First-principles data

Calculations on Cu2HgSnSeS2Te in Cm with r2SCAN yield a crystallographic density D_x of 6.135 g/cm³, a ⟨d_NN⟩ of 2.424 angstrom, a lattice parameter a of 8.236 angstrom, a unit-cell parameter b of 8.219 angstrom, a cell length c of 7.025 angstrom and a conventional unit cell angle β of 125.3 deg.

Calculations on SrMn2Cl6 in P-31m with HSE06 yield a lowest ω_opt(Γ) (< 0 if imaginary) of 62.77 cm-1.

Calculations on In2Ge2Ga2Te3Se3 in Amm2 with PET-MAD-S 1.6 (machine-learned potential) yield a highest zone-center phonon frequency of the computed cell of 180.5 cm-1.

With HSE06, we obtain for BeHg3S4 in P-43m (remark: without LO-TO splitting) a highest phonon wavenumber at q = 0 (without LO–TO splitting) of 467 cm-1.

Calculations on Li2BaP2 in I4/mmm with PET-OMAD-S (machine-learned potential) yield an atomic volume of 19.3 Å³ per atom.

With M06-SX, we obtain for Ta2Pb in I4/mmm ((110) biaxial strain, ε = -2.4%) an electronic density of states near the Fermi level (within about 0.2 eV) of 0.240 states/eV per atom and an average Fermi velocity of 7.673 10⁵ m/s.

With BLYP+D3, we obtain for KBa2PO in P4/mmm an electron effective mass of 0.22 m_0.

Calculations on RbAgPbF6 in P312 with HSE06 yield a calculated E_g^dir of 3.399 eV, a G_VRH of 7.12 GPa, an isotropic Young's modulus in the Voigt–Reuss–Hill (VRH) scheme of 18.98 GPa, a second-order elastic constant C11 of 37.71 GPa, a second-order elastic constant C12 of 24.96 GPa and a second-order elastic constant C13 of 12.62 GPa.

With HSE06, we obtain for zirconium orthosilicate in P6_3mc a ΔE_f of -3.14 eV/atom. In experiments on ZrSiO4 (phase not stated), the formation enthalpy is -2033.4 kJ/mol (298 K).

Calculations on TiMoReS6 in Cm (at 1.5 GPa) with rVV10 yield an atomic volume of 18.0 Å³ per atom.

Calculations on zinc tin antimonide in P-4m2 with PBEsol yield a lowest ω_opt(Γ) (< 0 if imaginary) of 43.62 cm-1, a directionally averaged lattice thermal conductivity κ_L at 300 K of 12.10 W m-1 K-1, a κ_ph(300 K) perpendicular to the c axis of 12.30 W m-1 K-1, a κ_L along the c axis at 300 K of 11.72 W m-1 K-1 and an orientation-averaged phonon thermal conductivity at 300 K for isotopically pure material of 12.40 W m-1 K-1. In the lab, ZnSnSb2 (I-42d) shows a thermal conductivity of 4.1 W/(m K) (polycrystal, 85% dense, 295 K, less the electrons' part, laser flash).

Calculations on BeMg3Te4 in Cm with PBEsol yield an ε(0) of 8.5.

With HSE06, we obtain for VNb2TaC4 in Pmmm a calculated band gap of 0.00 eV.

With r2SCAN, we obtain for Cd6S5Se in P3m1 a lowest ω_opt(Γ) (< 0 if imaginary) of 23.67 cm-1, a directionally averaged lattice thermal conductivity κ_L at 300 K of 7.501 W m-1 K-1, a κ_ph(300 K) perpendicular to the c axis of 8.158 W m-1 K-1 and an orientation-averaged phonon thermal conductivity at 300 K for isotopically pure material of 7.755 W m-1 K-1.

Calculations on HfZr2S2Se4 in P3m1 (pressure: 3 GPa) with HSE06+D3(BJ) yield an atomic volume of 21.6 Å³ per atom.

With r2SCAN, we obtain for AgAlSeTe in Cc a hole effective mass (harmonic mean over directions) of 0.360 m_0 and a highest zone-center phonon frequency of the computed cell of 349.4 cm-1.